formula, symmetry, system, method, remark, result, experiment
monoclinic Sr₂Sc₂O₂S₃, C2/m, -, r2SCAN meta-GGA, -, CBM effective mass 0.78 mₑ, -
MgNi2In, P63/mmc, -, HSE06 hybrid DFT, doubtful: it includes the strain energy of another functional's geometry, structural energy difference relative to the Fm3̄m form 67.60 meV per atom, -
Li3AsSe3S, Cm, -, DFT (PBEsol), -, static dielectric constant 8.8, -
cubic TiFeCoSi, F4̄3m, -, BLYP, -, net magnetization 0.24 μ_B/atom, saturation moment per atom 0.3108 μB (magnetometry)
tetragonal TaNbPd, P4/nmm, -, HISS, -, DOS within ~0.4 eV of EF 0.597 states/eV per atom, -
monoclinic Hf₃ZrS₈, Pm, -, GW (G0W0 from HSE06), -, calculated electronic band gap 2.06 eV, -
rhombohedral Nb₂V₂C₃, R3m, -, MGGAC, -, DOS within ~0.2 eV of EF 0.524 states/eV per atom, -
Y2HfN3, P-3m1, -, DFT (PBEsol), -, K0 206 GPa, -
ZrVSe2Te2, P2/m, on the lattice of ZrHfSe2Te2, rVV10, -, calculated electronic band gap 0.00 eV, -
antiperovskite Co₃MgC, Pm3̄m, -, r2SCAN meta-GGA, "doubtful: the cells may be in different spin or electronic states, so their differences needn't come from the stated change", mean atomic volume 10.6 Å³ per atom, -
monoclinic Au₂HgSiS₃Te, Cm, -, DFT (PBEsol), doubtful: the gap is so narrow that the bands may be crossed or inverted, calculated Eg^dir 0.129 eV, -
Na2MgC2O6, R-3m, -, WC, -, calculated electronic band gap 3.56 eV, -
trigonal Si₂GeSn, P3m1, -, PET-OMat-S (machine-learned potential), -, mean atomic volume 24.7 Å³ per atom, -
tetragonal MnSiAl, P4₂/mmc, -, HSE06 hybrid DFT, -, DOS within ~0.2 eV of EF 0.331 states/eV per atom; spin polarization P close to the Fermi level -19.59 %; maximum local spin moment 3.360 Bohr magnetons, -
trigonal Ge₄SnC₃, P3m1, -, HISS+SOC, -, DOS within ~0.2 eV of EF 0.108 states/eV per atom, -
tetragonal IrNi, P4/mmm, using the IrRh cell parameters, optB86b-vdW, -, "direction-averaged resistivity scaling figure of merit (ρ0λ) 5.250 10⁻¹⁶ Ω m²; bulk resistivity × MFP, basal plane 5.003 10⁻¹⁶ Ω m²; bulk resistivity × MFP, c direction 5.823 10⁻¹⁶ Ω m²", -
rhombohedral InGa₂B₂As₅, R3m, -, r2SCAN meta-GGA, without LO-TO splitting, maximum zone-center phonon frequency (no LO-TO splitting) 635 cm⁻¹, -
zinc-blende CdTe, -, +1% equibiaxial strain in (111), vdW-DF2, -, strain energy 0.984 meV per atom; mean in-plane normal stress in the tension-positive convention 0.483 GPa, -
tetragonal ScPd₄AlGa₂, P4/mmm, -, OFR2, -, E_form -0.77 eV atom⁻¹, -
tetragonal Ba₂CaWO₆, I4/m, -, r2SCAN meta-GGA, -, Voigt–Reuss–Hill shear modulus 54.30 GPa; E_VRH 142.2 GPa; stiffness matrix element C11 205.0 GPa; stiffness matrix element C12 84.67 GPa; stiffness matrix element C13 75.00 GPa, -
cubic Cu₂Ge, Fm3̄m, -, DFT-LDA, -, E_form 0.14 eV atom⁻¹, -
monoclinic Ca₄I₅Cl₃, Cm, -, PET-MAD-S 1.6+D3(BJ) (machine-learned potential), -, E_form -2.36 eV atom⁻¹, -
monoclinic ZrTi₃Si₄, Cm, -, DFT (PBEsol), -, DOS within ~0.2 eV of EF 0.381 states/eV per atom, -
blue gold (AuIn₂), -, -0.8% [111] uniaxial strain, r2SCAN meta-GGA, -, DOS within ~0.2 eV of EF 0.330 states/eV per atom; mean magnitude of the group velocity on the Fermi surface 12.12 10⁵ m/s; strain energy 0.075 meV per atom; longitudinal stress in uniaxial tension (+) or compression (−) -0.309 GPa, -
tetragonal YbNi₂Si₂, I4/mmm, -1.5% equibiaxial strain in (100), MACE-MPA-0 (machine-learned potential), -, lowest ω_opt(Γ) (< 0 if imaginary) 135.0 cm⁻¹, -
tetragonal HfTiAg, P4/nmm, -, PET-OMAD-S (machine-learned potential), -, E_form -0.08 eV atom⁻¹, -
monoclinic TiMo₂NbC₂, Pm, -, DFT (PBEsol), -, K0 240 GPa, -
orthorhombic MgNaN, Ama2, -, DFT (PBEsol), -, mean atomic volume 17.0 Å³ per atom, -
monoclinic In₄SSe, C2/m, +2% equibiaxial strain in (001), r2SCAN meta-GGA, without LO-TO splitting, maximum zone-center phonon frequency (no LO-TO splitting) 168 cm⁻¹, -
tetragonal Zr₂Si, I4/mcm, -, TM, -, mean atomic volume 19.1 Å³ per atom, volume 19.39 Å³/atom (diffraction)
rhombohedral Ba₂BiNbO₆, R3̄, -, r2SCAN meta-GGA, -, calculated electronic band gap 2.43 eV, "Ba2BiNbO6 (double perovskite, R-3): band gap 2.8 eV (film, 300 K, UV-vis-NIR absorption)"
rhombohedral Ga₃BP₄, R3m, -2% [0001] uniaxial strain, r2SCAN meta-GGA, -, mean atomic volume 17.9 Å³ per atom, -